Calculated properties

* InGa<sub>2</sub>TeSe<sub>2</sub> (#156), under biaxial strain of -2% in the (0001) plane: HSE06+D3 a-axis lattice constant 3.876 angstrom, lattice parameter c 25.69 angstrom, mass per unit volume 5.363 g/cc, average nearest-neighbor distance 2.553 angstrom, shortest Se–neighbor distance in the first coordination shell 2.493 angstrom, distance from Se to its farthest first-shell neighbor 2.604 angstrom
* AgInSe<sub>2</sub> (#84): DFT-HSE06 a-axis lattice constant 6.679 angstrom, lattice parameter c 6.886 angstrom, mass per unit volume 4.115 g/cc, average nearest-neighbor distance 2.523 angstrom, shortest Ag–neighbor distance in the first coordination shell 2.491 angstrom, distance from Ag to its farthest first-shell neighbor 2.491 angstrom; vs lab value: AgInSe2 (chalcopyrite, I-42d): density 5.81 g/cm³ (X-ray)
* Ca<sub>2</sub>OsBiO<sub>6</sub> (#148), under biaxial strain of -3% in the (0001) plane: DFT-HSE06 a-axis lattice constant 5.680 angstrom, average nearest-neighbor distance 2.053 angstrom
* WNi2 (Cmcm), -1% biaxial strain in the (001) plane: DFT-r2SCAN a-axis lattice constant 2.578 angstrom, unit cell dimension b 13.29 angstrom, lattice parameter c 4.199 angstrom, mass per unit volume 13.90 g/cc, average nearest-neighbor distance 2.526 angstrom, shortest W–neighbor distance in the first coordination shell 2.525 angstrom
* Pb<sub>5</sub>ZnSe<sub>6</sub> (#12), uniaxial strain ∥ [001]: +2%: DFT-r2SCAN a-axis lattice constant 18.74 angstrom, unit cell dimension b 4.300 angstrom, lattice parameter c 8.814 angstrom, mass per unit volume 7.665 g/cc, average nearest-neighbor distance 2.812 angstrom, shortest Zn–neighbor distance in the first coordination shell 2.442 angstrom
* SnGe (#38), uniaxial strain ∥ [100]: -1.5%: DFT-r2SCAN a-axis lattice constant 5.462 angstrom, unit cell dimension b 10.72 angstrom, lattice parameter c 6.315 angstrom, mass per unit volume 6.876 g/cc, average nearest-neighbor distance 2.731 angstrom, shortest Sn–neighbor distance in the first coordination shell 2.753 angstrom
* Ti2CuAl2 (R3m), +1% uniaxial strain along [0001]: DFT-r2SCAN a-axis lattice constant 2.869 angstrom, lattice parameter c 33.28 angstrom, mass per unit volume 4.477 g/cc, average nearest-neighbor distance 2.714 angstrom, shortest Al–neighbor distance in the first coordination shell 2.588 angstrom, distance from Al to its farthest first-shell neighbor 2.869 angstrom
* SrTa2O6 (C2/m), +1% biaxial strain in the (100) plane: DFT-HSE06 a-axis lattice constant 9.964 angstrom, unit cell dimension b 3.904 angstrom, lattice parameter c 7.661 angstrom, mass per unit volume 6.723 g/cc, average nearest-neighbor distance 1.950 angstrom, shortest Ta–neighbor distance in the first coordination shell 1.817 angstrom
* Si<sub>2</sub>CGe (#12): DFT-r2SCAN a-axis lattice constant 6.265 angstrom, unit cell dimension b 4.821 angstrom, lattice parameter c 5.181 angstrom, angle β between the conventional lattice vectors a and c 123.6 deg
* La4Al2O (I4/mmm): DFT-r2SCAN a-axis lattice constant 4.901 angstrom, lattice parameter c 16.83 angstrom, mass per unit volume 5.140 g/cc, average nearest-neighbor distance 2.808 angstrom, shortest Al–neighbor distance in the first coordination shell 3.192 angstrom, distance from Al to its farthest first-shell neighbor 3.534 angstrom
* K<sub>4</sub>Cd<sub>4</sub>As<sub>2</sub>BiSb (#107), under biaxial strain of -3.6% in the (110) plane: DFT-HSE06 a-axis lattice constant 6.619 angstrom, lattice parameter c 15.85 angstrom, mass per unit volume 5.204 g/cc, average nearest-neighbor distance 3.034 angstrom, shortest K–neighbor distance in the first coordination shell 3.417 angstrom, distance from K to its farthest first-shell neighbor 3.783 angstrom
* V<sub>2</sub>Cr<sub>2</sub>C<sub>3</sub> (#12): DFT-r2SCAN a-axis lattice constant 9.636 angstrom, unit cell dimension b 2.896 angstrom, lattice parameter c 5.026 angstrom, mass per unit volume 5.902 g/cc, average nearest-neighbor distance 1.966 angstrom, angle β between the conventional lattice vectors a and c 104.0 deg
* LiAgCrO4 (I-4), +1.2% uniaxial strain along [001]: DFT-HSE06 a-axis lattice constant 5.059 angstrom, lattice parameter c 8.215 angstrom, mass per unit volume 3.645 g/cc, average nearest-neighbor distance 1.786 angstrom, shortest O–neighbor distance in the first coordination shell 1.636 angstrom, distance from O to its farthest first-shell neighbor 1.636 angstrom
* TaB (#63), under biaxial strain of +1% in the (001) plane: DFT-r2SCAN a-axis lattice constant 3.315 angstrom, unit cell dimension b 8.780 angstrom, lattice parameter c 3.139 angstrom, mass per unit volume 13.94 g/cc, average nearest-neighbor distance 2.143 angstrom, shortest Ta–neighbor distance in the first coordination shell 2.405 angstrom; vs lab value: TaB (Cmcm): a = 3.28, b = 8.67, c = 3.15 Å (polycrystal, X-ray diffraction, on the paper's own axes); unstrained TaB (orthorhombic, Cmcm): density 14.19 g/cm³ (theoretical density)
* MgZn<sub>6</sub>S<sub>6</sub>Se (#160): DFT-r2SCAN a-axis lattice constant 3.862 angstrom, lattice parameter c 66.33 angstrom, mass per unit volume 4.000 g/cc, average nearest-neighbor distance 2.346 angstrom, shortest S–neighbor distance in the first coordination shell 2.326 angstrom, distance from S to its farthest first-shell neighbor 2.451 angstrom
* Cu: DFT-PBEsol a-axis lattice constant 3.568 angstrom, mass per unit volume 9.291 g/cc, average nearest-neighbor distance 2.523 angstrom; vs lab value: a = 3.61 Å (fcc, 298 K), density 8.92 g/cm³ (fcc, 298 K)
* Ag2CrS2F (P-3m1), spins parallel: DFT-PBEsol a-axis lattice constant 3.495 angstrom, lattice parameter c 8.906 angstrom, mass per unit volume 6.183 g/cc, average nearest-neighbor distance 2.439 angstrom
* CsY<sub>2</sub>TlTe<sub>4</sub> (#187), under biaxial strain of +1.2% in the (0001) plane: DFT-HSE06 a-axis lattice constant 4.532 angstrom, lattice parameter c 16.96 angstrom, mass per unit volume 5.644 g/cc, average nearest-neighbor distance 3.250 angstrom, shortest Tl–neighbor distance in the first coordination shell 3.519 angstrom, distance from Tl to its farthest first-shell neighbor 3.519 angstrom
* TlGaSeTe (P-6m2), -4.5% biaxial strain in the (0001) plane: r2SCAN+D3(BJ) a-axis lattice constant 3.886 angstrom, lattice parameter c 18.06 angstrom, mass per unit volume 6.757 g/cc, average nearest-neighbor distance 2.700 angstrom, shortest Ga–neighbor distance in the first coordination shell 2.435 angstrom, distance from Ga to its farthest first-shell neighbor 2.498 angstrom
* Cu3AgNb4O12 (P1), at 2.5 GPa: DFT-r2SCAN a-axis lattice constant 5.199 angstrom, unit cell dimension b 5.596 angstrom, lattice parameter c 7.717 angstrom, mass per unit volume 6.396 g/cc, average nearest-neighbor distance 1.935 angstrom, shortest O–neighbor distance in the first coordination shell 1.869 angstrom
* Zn2HgS2Te (I-4m2): DFT-HSE06 a-axis lattice constant 4.124 angstrom, lattice parameter c 17.49 angstrom, mass per unit volume 5.838 g/cc, average nearest-neighbor distance 2.466 angstrom, shortest Zn–neighbor distance in the first coordination shell 2.403 angstrom, distance from Zn to its farthest first-shell neighbor 2.616 angstrom
* Pt<sub>4</sub>AuNi<sub>5</sub> (#123), nonmagnetic calculation: DFT-PBEsol a-axis lattice constant 2.702 angstrom, lattice parameter c 17.70 angstrom, mass per unit volume 16.32 g/cc, average nearest-neighbor distance 2.595 angstrom
* CaCuO<sub>2</sub> (#65), uniaxial strain ∥ [001]: +1.5%: DFT-r2SCAN a-axis lattice constant 5.385 angstrom, unit cell dimension b 11.00 angstrom, lattice parameter c 3.196 angstrom, mass per unit volume 4.757 g/cc, average nearest-neighbor distance 2.061 angstrom, shortest O–neighbor distance in the first coordination shell 1.930 angstrom
* chalcopyrite-type CuPN<sub>2</sub>, under biaxial strain of -2.4% in the (001) plane: DFT-HSE06 a-axis lattice constant 4.375 angstrom, lattice parameter c 7.808 angstrom, mass per unit volume 5.446 g/cc, average nearest-neighbor distance 1.743 angstrom, shortest Cu–neighbor distance in the first coordination shell 2.075 angstrom, distance from Cu to its farthest first-shell neighbor 2.075 angstrom; vs lab value: unstrained CuPN2 (I-42d): a = 4.503, c = 7.616 Å (powder X-ray diffraction)